Simulation summary

Task: estimate the r2SCANh result for Al3InP3As (space group P3m1).
Answer: calculated direct gap Eg,dir 2.569 eV

Task: estimate the r2SCAN0 result for Cu2MgO4 (space group I4_1/a).
Answer: calculated direct gap Eg,dir 3.013 eV

Task: estimate the r2SCANh result for RbLaIn2Cl6 (space group R3) (-0.8% biaxial strain in the (10-10) plane).
Answer: calculated direct gap Eg,dir 4.606 eV

Measurements on CaO (phase not stated) find a smallest direct gap of 6.88 eV (2 K, at X).
Task: estimate the HSE06 result for burnt lime (space group Pm-3m).
Answer: calculated direct gap Eg,dir 4.842 eV

Q: What does rev-vdW-DF2 give for aluminium monoselenide (space group R3m)?
A: The calculated direct gap Eg,dir is 1.892 eV.

Q: What does HSE06 give for TiMgN2 (space group Pmmn)?
A: The calculated direct gap Eg,dir is 1.900 eV.

Task: estimate the B3LYP+SOC result for CsRbBr2F2 (space group I4mm).
Answer: calculated direct gap Eg,dir 3.801 eV, Hill shear modulus 5.29 GPa, polycrystalline Young's modulus (Hill) 14.22 GPa, stiffness matrix element C11 24.56 GPa, stiffness matrix element C12 8.65 GPa and stiffness matrix element C13 10.10 GPa

Task: estimate the HSE06 result for CsGeO6I (space group P312).
Answer: calculated direct gap Eg,dir 4.849 eV and harmonic mean of the directional hole effective masses 2.293 mₑ

Task: estimate the HISS result for Ga2STe2 (space group Imm2).
Answer: calculated direct gap Eg,dir 2.890 eV

Q: What does DD-PBE0 give for BiKF4 (space group P4/mmm)?
A: The calculated direct gap Eg,dir is 8.500 eV.

Q: What does HSE06 give for Zn4PbSSe4 (space group I-4m2)?
A: The calculated direct gap Eg,dir is 2.121 eV.

Task: estimate the r²SCAN result for AlGaIn2P4 (space group Pm) (-3% axial strain in the [010] direction).
Answer: calculated direct gap Eg,dir 1.307 eV

Task: estimate the HSEsol result for BiRb2CsF6 (space group R3) (biaxial ε∥ = +1%, (0001) plane).
Answer: calculated direct gap Eg,dir 6.201 eV, energy difference ΔE with respect to the unstrained lattice 0.682 meV per atom and average in-plane stress (tensile positive) 0.475 GPa

Q: What does DSH give for K2SrTa2O7 (space group I4/mmm) (at 3 GPa)?
A: The calculated direct gap Eg,dir is 5.581 eV.

Task: estimate the HSE06 result for HgMg2I6 (space group C2/m).
Answer: calculated direct gap Eg,dir 2.339 eV

Q: What does TASK give for AgY2NaSe4 (space group P2/m)?
A: The calculated direct gap Eg,dir is 3.090 eV.

Q: What does r²SCAN give for lead zirconate titanate 50/50 (space group Cm) (biaxial ε∥ = -4.5%, (010) plane)?
A: The calculated direct gap Eg,dir is 2.578 eV.

Task: estimate the TASK result for CsBH4 (space group F-43m).
Answer: calculated direct gap Eg,dir 8.137 eV

Task: estimate the optB88-vdW result for ordered Ge0.375Si0.625 (space group R3m) (with the lattice vectors of Sn3Si5) (remark: doubtful: the gap is so narrow that the bands may be crossed or inverted).
Answer: calculated direct gap Eg,dir 0.027 eV

Q: What does r²SCAN give for zinc metasilicate (space group Amm2) (with the lattice vectors of ZnGeO3)?
A: The calculated direct gap Eg,dir is 3.269 eV.

Q: What does HSE06 give for Mg2Pb3S5 (space group R-3m)?
A: The calculated direct gap Eg,dir is 1.596 eV and the harmonic mean of the directional hole effective masses is 0.273 mₑ.

Q: What does PBE0+SOC give for ordered P2Se0.5S0.5 (space group P-1)?
A: The calculated direct gap Eg,dir is 1.792 eV.

As measured, unstrained ZrO2 (monoclinic, P21/c) has a smallest direct gap of 5.3 eV (electron energy loss spectroscopy).
Task: estimate the r²SCAN result for rutile-type zirconium(IV) oxide (space group P4_2/mnm) (biaxial ε∥ = +3%, (001) plane).
Answer: calculated direct gap Eg,dir 4.006 eV

Experiment gives unstrained Cu2O (Pn-3m) a band gap of 2.2 eV (direct).
Q: What does PBE0 give for red copper oxide (space group Pn-3m) (under biaxial strain of +3% in the (110) plane, other dimensions fixed)?
A: The calculated direct gap Eg,dir is 2.623 eV.